According to HSE06, a Co_Cu center (8-fold site) in CuFeSb [R3m, #160] (1/8 substitution) (remark: doubtful) has a net magnetic moment of the simulation cell (spin only) of 24.85 μB.

In the lab, FeS2 (Pnnm) shows a volume of 13.61 Å³/atom (diffraction). At the r2SCAN level, orthorhombic iron(II) disulfide shows a volume per atom of 13.5 Å³/atom.